Simulation summary

We ran SevenNet-0 (machine-learned potential) on rock-salt MnO (remark: not the ground state) and found that its atomic volume is 11.4 Å³/atom. In the lab, it shows a volume of 10.98 Å³/atom (diffraction).